DFT results

With HSE06@PBE, we obtain for the 2H-gallium(III) phosphide (11-20) surface (d_slab = 7.7 Å) a calculated smallest direct gap of 2.577 eV. When GaP (P63mc) is measured, the band gap is 2.19 eV (nanostructure, film, 10 K, photoluminescence excitation).
With PBEsol, we obtain for the tetragonal bismuth oxytelluride (1 0 1) surface in I4/mmm (d_slab = 11.5 Å) a calculated smallest direct gap of 0.673 eV.
Calculations on the trigonal InBP2 (11-20) surface in P3m1 (d_slab = 7.3 Å) with WC yield a calculated smallest direct gap of 0.976 eV.
Calculations on a (11-20) film of In2GaAs3 (about 11 Å thick ({110} on the underlying cubic axes), with Sb for the outermost As) with HSE06@PBE yield a calculated smallest direct gap of 1.102 eV.
Calculations on γ-lithium metaaluminate with HSE06 yield a calculated smallest direct gap of 6.503 eV.
Calculations on monoclinic Bi2Sb2S3Te3 in Cm with PBE0@PBE yield a calculated smallest direct gap of 1.334 eV.
Calculations on an isolated sheet of monoclinic ordered GeS0.5Se0.5 in P21/m (layer number N = 1) with rev-vdW-DF2 yield a calculated smallest direct gap of 1.375 eV. When bulk GeS0.5Se0.5 (alloy, Pnma) is measured, the smallest direct gap is 1.38 eV (polarised absorption and photoreflectance).
Calculations on the magnesia (0 0 1) surface (d_slab = 4.3 Å) with HSE06@PBE yield a calculated smallest direct gap of 4.827 eV. Measurements on bulk MgO (magnesia, Fm-3m) find a band gap of 7.8 eV.
Calculations on an isolated sheet of monoclinic ordered SnS0.5Se0.5 in P21/m (layer number N = 1) with LDA yield a calculated smallest direct gap of 0.944 eV.
With TPSS, we obtain for the orthorhombic magnesium silicon nitride (1 0 0) surface in Pna21 (d_slab = 13.2 Å) a calculated smallest direct gap of 2.486 eV. Experimentally, MgSiN2 (Pna21) has a smallest direct gap of 6.35 eV (film, optical transmittance).
Calculations on the tetragonal SnSi2 (1 0 0) surface in I41/amd (H-terminated 6.1 Å slab) with HSEsol yield a calculated smallest direct gap of 1.522 eV.
With HSE06@PBE, we obtain for the orthorhombic zinc germanium nitride (1 0 0) surface in Pna21 (d_slab = 5.4 Å) a calculated smallest direct gap of 2.869 eV. In the lab, ZnGeN2 (Pna21) shows a band gap of 3.4 eV (vapor-liquid-solid grown, photoluminescence).
With HSE06@PBE, we obtain for trigonal InGa5N6 in P31m a calculated smallest direct gap of 2.596 eV.
Calculations on the rhombohedral Zn3GeO4 (11-20) surface in R3m (d_slab = 5.1 Å) with PBE yield a calculated smallest direct gap of 1.415 eV.
Calculations on the layered hexagonal aluminum nitride (0001) surface (d_slab = 10.5 Å) with PBEsol yield a calculated smallest direct gap of 3.619 eV. In the lab, AlN (F-43m) shows a smallest direct gap of 5.93 eV (film, spectroscopic ellipsometry).
Calculations on the (0 0 1) surface plane of low cristobalite (silicon dioxide) (d_slab = 5.3 Å) with HSE06@PBE yield a calculated smallest direct gap of 5.313 eV. As measured, bulk SiO2 (P42/mnm) has an optical gap of 8.75 eV (single crystal, 290 K, optical absorption threshold).